{"compound": "NbWTe₄ (niobium tungsten telluride)", "system": "freestanding sheet, in-plane strain: +2%, biaxial", "method": "r2SCAN", "remark": "without LO-TO splitting", "highest-frequency Γ mode without LO–TO splitting [cm^-1]": 250}
{"compound": "rhombohedral ordered Sn₀.₂₅Si₀.₂₅Ge₀.₅", "space_group": "R3m", "method": "PBE", "remark": "doubtful", "density of states within about 0.2 eV of the Fermi energy [states/eV per atom]": 0.046}
{"compound": "trigonal Cd₆S₃SeTe₂", "space_group": "P3m1", "method": "r2SCAN+D3(BJ)", "remark": "doubtful: it includes the strain energy of another functional's geometry", "ΔHf [eV per atom]": -0.65}
{"compound": "Nb2WMoSe8", "space_group": "Pmm2", "system": "+1% biaxial strain in the (010) plane", "method": "r2SCAN+D3(BJ)", "maximum distance from Se to its first-shell neighbors [Å]": 2.613}
{"compound": "η-carbide Mo₃Co₃C", "method": "PBE", "magnetization M [μB per atom]": 0.48}
{"compound": "tetragonal Ti₃NbCo₈ intermetallic", "space_group": "P4̄m2", "method": "PET-OMat-S (machine-learned potential)", "cell volume per atom [Å³ per atom]": 12.3}
{"compound": "trigonal PbTaCSn", "space_group": "P3m1", "method": "r2SCAN", "density of states within about 0.4 eV of the Fermi energy [states/eV per atom]": 0.513}
{"compound": "cubic Hf₄Pt₇Ge₆ (hafnium platinum germanide)", "space_group": "Im3̄m", "method": "PET-OMat-S (machine-learned potential)", "shear modulus (VRH average) [GPa]": 14.74, "VRH Young's modulus [GPa]": 42.89, "stiffness matrix element C11 [GPa]": 177.6, "stiffness matrix element C12 [GPa]": 150.4, "stiffness matrix element C44 [GPa]": 15.56, "Poisson's ratio (Voigt–Reuss–Hill average)": 0.455}
{"compound": "Pt5InAs", "space_group": "P4/mmm", "method": "AM05", "theoretical energy gap [eV]": 0.00}
{"compound": "monoclinic SnCd₃Se₂Te₂", "space_group": "C2/m", "system": "(001) biaxial strain, ε = +2%", "method": "PBEsol", "maximum distance from Sn to its first-shell neighbors [Å]": 3.102, "ε⊥ (normal to the (001) plane) [%]": -1.525}
{"compound": "monoclinic Ga₅AlNSb₅", "space_group": "Cm", "method": "PBE", "density [g/cm3]": 5.216, "average distance from each atom to its closest neighbor [Å]": 2.451, "lattice constant a [Å]": 15.74, "b-axis length [Å]": 4.221, "lattice constant c [Å]": 9.964, "∠(a, c) of the conventional cell [deg]": 106.2}
{"compound": "delafossite copper aluminum oxide", "space_group": "R3̄m", "system": "(0001) biaxial strain, ε = +1.6%", "method": "WC", "cell volume per atom [Å³ per atom]": 10.2, "measured": "unstrained CuAlO2 (R-3m): volume 10.04 Å³/atom (diffraction)"}
{"compound": "ordered NbTe₁.₅Se₀.₅", "system": "freestanding sheet", "method": "PBE", "ΔHf [eV per atom]": -0.53}
{"compound": "tetragonal TiCo₂Al intermetallic", "space_group": "P4/mmm", "system": "-0.8% strain applied along the [001] axis", "method": "PBE", "density of states within about 0.2 eV of the Fermi energy [states/eV per atom]": 0.668, "average electron speed at the Fermi level [10⁵ m/s]": 2.913}
{"compound": "rhombohedral HfTi₃NbN₅ (hafnium titanium niobium nitride)", "space_group": "R3m", "system": "(0001) biaxial strain, ε = +0.5%", "method": "SevenNet-0 (machine-learned potential)", "E_strained − E_unstrained [meV atom⁻¹]": 0.423, "average of the two in-plane principal stresses (tension taken as positive) [GPa]": 1.325}
{"compound": "trigonal WNbSe₂Te₂", "space_group": "P3m1", "method": "rev-vdW-DF2", "cell volume per atom [Å³ per atom]": 23.7}
{"compound": "orthorhombic CoNi₃Si₈ (cobalt nickel silicide)", "space_group": "Pmmm", "system": "(001) biaxial strain, ε = -0.75%", "method": "r2SCAN", "lattice constant a [Å]": 3.762, "b-axis length [Å]": 5.275, "lattice constant c [Å]": 7.623, "density [g/cm3]": 5.046, "average distance from each atom to its closest neighbor [Å]": 2.294, "minimum first-shell distance around Ni [Å]": 2.298}
{"compound": "TaWS₂Se₂", "system": "freestanding sheet, -1.6% in-plane uniaxial strain perpendicular to the shortest lattice vector", "method": "PBEsol", "lattice constant a [Å]": 3.308, "b-axis length [Å]": 5.612, "average distance from each atom to its closest neighbor [Å]": 2.449, "z_max − z_min of the atomic positions [Å]": 3.450, "minimum first-shell distance around W [Å]": 2.385, "maximum distance from W to its first-shell neighbors [Å]": 2.546}
{"compound": "orthorhombic Ni₃Zn₃In₂ intermetallic", "space_group": "Pmm2", "method": "PBE", "density [g/cm3]": 8.392, "average distance from each atom to its closest neighbor [Å]": 2.568, "lattice constant a [Å]": 4.366, "b-axis length [Å]": 5.624, "lattice constant c [Å]": 4.850, "average distance from the In site to its 12 nearest neighbors [Å]": 2.804}
{"compound": "cubic LaLi₂In intermetallic", "space_group": "Fm3̄m", "system": "pressure: 1 GPa", "method": "PET-OMat-S (machine-learned potential)", "remark": "without LO-TO splitting", "highest-frequency Γ mode without LO–TO splitting [cm^-1]": 317}
{"compound": "hexagonal ordered GaSe₀.₅S₀.₅", "space_group": "P6₃mc", "method": "PBE+D3(BJ)", "remark": "without LO-TO splitting", "highest-frequency Γ mode without LO–TO splitting [cm^-1]": 335, "measured": "GaSe0.5S0.5 (alloy, layered hexagonal, P63/mmc): highest zone-centre phonon 340 cm⁻¹ (Raman spectroscopy)"}
{"compound": "tetragonal SrFeO₂ (strontium iron oxide)", "space_group": "P4/mmm", "method": "PBE", "magnetization M [μB per atom]": 1.00}
{"compound": "γ-titanium aluminide", "system": "+2% strain applied along the [100] axis", "method": "EAM (force field)", "cell volume per atom [Å³ per atom]": 16.9}
{"compound": "MoFe2Al", "space_group": "I4/mmm", "method": "optB86b-vdW", "cell volume per atom [Å³ per atom]": 12.4}
{"compound": "ordered W₀.₅Mo₀.₅Te₂", "system": "freestanding sheet", "method": "PBEsol", "E_vac − E_VBM [eV]": 4.84}
{"compound": "monoclinic ordered Ge₀.₂₅Si₀.₇₅", "space_group": "Cm", "system": "-0.75% strain applied along the [100] axis", "method": "HSE06@PBE", "theoretical energy gap [eV]": 1.03}
{"compound": "hexagonal Ta₃V₇Ge₆ (tantalum vanadium germanide)", "space_group": "P6̄2m", "method": "SevenNet-0 (machine-learned potential)", "ΔHf [eV per atom]": -0.38}
{"compound": "cubic Zr₄Co₇Ge₆ (zirconium cobalt germanide)", "space_group": "Im3̄m", "method": "MACE-MPA-0 (machine-learned potential)", "cell volume per atom [Å³ per atom]": 14.6}
{"compound": "cubic Ca₂HfMnO₆ (calcium hafnium manganese oxide)", "space_group": "Fm3̄m", "method": "PBE+U", "cell volume per atom [Å³ per atom]": 12.1}
{"compound": "rhombohedral Hg₂AsI", "space_group": "R3m", "method": "vdW-DF-C09", "frequency of the lowest Γ-point optical mode (negative values denote imaginary frequencies) [cm^-1]": 21.61}
{"compound": "PdNiGe", "space_group": "P3m1", "system": "-1.6% biaxial strain in the (0001) plane", "method": "PBEsol", "remark": "doubtful: it relaxed to a cell whose proportions differ from the given one's by over 8%", "density of states within about 0.2 eV of the Fermi energy [states/eV per atom]": 0.511, "E_strained − E_unstrained [meV atom⁻¹]": 0.683, "average of the two in-plane principal stresses (tension taken as positive) [GPa]": -1.168}
{"compound": "rhombohedral Al₂NP", "space_group": "R3m", "system": "+0.8% strain applied along the [11̄00] axis", "method": "r2SCAN+D3(BJ)-ATM", "E_strained − E_unstrained [meV atom⁻¹]": 0.503, "uniaxial stress (tension positive) [GPa]": 1.390}